Crystal	Space group	Theory	Result	lab value
Ba1 Ge1 Sn1	P3m1	r2SCAN meta-GGA	rate of change of the band gap with pressure -54.2 meV/GPa; theoretical band-gap deformation potential dE_g/d ln V 2.23 eV; theoretical logarithmic volume derivative of the minimum direct bandgap 0.23 eV; B 41.1 GPa	-
Br3 Cs1 Ti1	C2/m	r²SCAN+U+rVV10	rate of change of the band gap with pressure -76.6 meV/GPa; theoretical band-gap deformation potential dE_g/d ln V 1.41 eV; theoretical logarithmic volume derivative of the minimum direct bandgap 1.35 eV; volume dependence of the magnetic moment, ∂ln m/∂ln V 0.03; B 18.4 GPa	-
Fe1 O8 V3	Cm	r²SCAN+U	rate of change of the band gap with pressure -16.5 meV/GPa; theoretical band-gap deformation potential dE_g/d ln V 2.54 eV; theoretical logarithmic volume derivative of the minimum direct bandgap 2.74 eV; volume dependence of the magnetic moment, ∂ln m/∂ln V 0.13; B 154 GPa	-
Fe1 O12 P3 Ti1 Zn1	R3c	r²SCAN+U	rate of change of the band gap with pressure 27.4 meV/GPa; theoretical band-gap deformation potential dE_g/d ln V -3.98 eV; theoretical logarithmic volume derivative of the minimum direct bandgap -3.98 eV; volume dependence of the magnetic moment, ∂ln m/∂ln V 0.02; B 145 GPa	-
Cd1 O6 Pt1 Sr3	R-3c	r2SCAN meta-GGA	rate of change of the band gap with pressure 39.9 meV/GPa; theoretical band-gap deformation potential dE_g/d ln V -4.60 eV; theoretical logarithmic volume derivative of the minimum direct bandgap -4.79 eV; B 115 GPa	-
BaPdMoO6	P312	r2SCAN meta-GGA	rate of change of the band gap with pressure 5.3 meV/GPa; theoretical band-gap deformation potential dE_g/d ln V -0.47 eV; theoretical logarithmic volume derivative of the minimum direct bandgap -0.50 eV; B 88.8 GPa	-
Fe2 La2 S5	Cmc21	r2SCAN meta-GGA	rate of change of the band gap with pressure -0.9 meV/GPa; theoretical band-gap deformation potential dE_g/d ln V 0.07 eV; theoretical logarithmic volume derivative of the minimum direct bandgap 0.06 eV; volume dependence of the magnetic moment, ∂ln m/∂ln V 0.09; B 77.7 GPa	-
F1 Li1 O4 S1 Zn1	Pnma	r2SCAN meta-GGA	rate of change of the band gap with pressure 70.5 meV/GPa; theoretical band-gap deformation potential dE_g/d ln V -5.71 eV; theoretical logarithmic volume derivative of the minimum direct bandgap -7.04 eV; B 81.0 GPa	-
KTl	Cmce	r2SCAN meta-GGA	rate of change of the band gap with pressure -110 meV/GPa; theoretical band-gap deformation potential dE_g/d ln V 1.29 eV; theoretical logarithmic volume derivative of the minimum direct bandgap 1.21 eV; B 11.7 GPa	-
Cl9 P1 Re1	P-1	r²SCAN+rVV10	rate of change of the band gap with pressure -49.2 meV/GPa; theoretical band-gap deformation potential dE_g/d ln V 0.72 eV; theoretical logarithmic volume derivative of the minimum direct bandgap 0.67 eV; volume dependence of the magnetic moment, ∂ln m/∂ln V 0.05; B 14.5 GPa	-
orthorhombic ZnSnN2	Pna21	r2SCAN meta-GGA	rate of change of the band gap with pressure 16.9 meV/GPa; theoretical band-gap deformation potential dE_g/d ln V -2.56 eV; theoretical logarithmic volume derivative of the minimum direct bandgap -2.56 eV; B 151 GPa	-
Cr1 Cu1 O2	P63/mmc	r²SCAN+U	rate of change of the band gap with pressure 8.7 meV/GPa; theoretical band-gap deformation potential dE_g/d ln V -1.39 eV; theoretical logarithmic volume derivative of the minimum direct bandgap -1.71 eV; volume dependence of the magnetic moment, ∂ln m/∂ln V 0.27; B 159 GPa	Cr1 Cu1 O2 (R-3m): bulk modulus 156.7 GPa (powder, high-pressure X-ray diffraction)
Al1 Cr1 Cu2 O4	P-3m1	r²SCAN+U	rate of change of the band gap with pressure 11.5 meV/GPa; theoretical band-gap deformation potential dE_g/d ln V -1.92 eV; theoretical logarithmic volume derivative of the minimum direct bandgap -1.93 eV; volume dependence of the magnetic moment, ∂ln m/∂ln V 0.26; B 167 GPa	-
P2 Se6 Si1	R3	r²SCAN+rVV10	rate of change of the band gap with pressure 9.7 meV/GPa; theoretical band-gap deformation potential dE_g/d ln V -0.21 eV; theoretical logarithmic volume derivative of the minimum direct bandgap 0.17 eV; B 21.7 GPa	-
Ba5 Sb4	Cmce	r²SCAN+rVV10	rate of change of the band gap with pressure -48.4 meV/GPa; theoretical band-gap deformation potential dE_g/d ln V 1.51 eV; theoretical logarithmic volume derivative of the minimum direct bandgap 1.00 eV; B 31.2 GPa	-
Cs4Fe2O5	C2/c	r²SCAN+U	rate of change of the band gap with pressure 34.4 meV/GPa; theoretical band-gap deformation potential dE_g/d ln V -1.20 eV; theoretical logarithmic volume derivative of the minimum direct bandgap -1.10 eV; volume dependence of the magnetic moment, ∂ln m/∂ln V 0.06; B 35.0 GPa	-
C12H23N2P	Cmc21	r²SCAN+rVV10	rate of change of the band gap with pressure -32.8 meV/GPa; theoretical band-gap deformation potential dE_g/d ln V 0.34 eV; theoretical logarithmic volume derivative of the minimum direct bandgap 0.34 eV; B 10.4 GPa	-
Cr1 S1 Se1	P63mc	r²SCAN+rVV10	rate of change of the band gap with pressure -82.2 meV/GPa; theoretical band-gap deformation potential dE_g/d ln V 2.57 eV; theoretical logarithmic volume derivative of the minimum direct bandgap 0.61 eV; volume dependence of the magnetic moment, ∂ln m/∂ln V 0.68; B 31.3 GPa	-
Mn3 O8 Zn2	Pmn21	r²SCAN+U	rate of change of the band gap with pressure 15.4 meV/GPa; theoretical band-gap deformation potential dE_g/d ln V -2.44 eV; theoretical logarithmic volume derivative of the minimum direct bandgap -2.56 eV; volume dependence of the magnetic moment, ∂ln m/∂ln V 0.37; B 159 GPa	-
BaCaFeF7	P2/c	r²SCAN+U	rate of change of the band gap with pressure -10.5 meV/GPa; theoretical band-gap deformation potential dE_g/d ln V 0.67 eV; theoretical logarithmic volume derivative of the minimum direct bandgap 0.67 eV; volume dependence of the magnetic moment, ∂ln m/∂ln V 0.00; B 63.5 GPa	-
C1 Ca1 O5 Te1	Pbca	r2SCAN meta-GGA	rate of change of the band gap with pressure 26.4 meV/GPa; theoretical band-gap deformation potential dE_g/d ln V -1.53 eV; theoretical logarithmic volume derivative of the minimum direct bandgap -1.66 eV; B 57.9 GPa	-
La1 O12 Sr3 Ta3	R3m	r2SCAN meta-GGA	rate of change of the band gap with pressure 10.1 meV/GPa; theoretical band-gap deformation potential dE_g/d ln V -1.48 eV; theoretical logarithmic volume derivative of the minimum direct bandgap -1.48 eV; B 146 GPa	-
Tutton salt Rb2Cu(SO4)2·6H2O	-	r2SCAN meta-GGA	rate of change of the band gap with pressure -66.3 meV/GPa; theoretical band-gap deformation potential dE_g/d ln V 1.77 eV; theoretical logarithmic volume derivative of the minimum direct bandgap 1.77 eV; B 26.7 GPa	-
La2 O6 Pt1 Zn1	P21/c	r2SCAN meta-GGA	rate of change of the band gap with pressure 22.6 meV/GPa; theoretical band-gap deformation potential dE_g/d ln V -3.69 eV; theoretical logarithmic volume derivative of the minimum direct bandgap -3.79 eV; B 164 GPa	-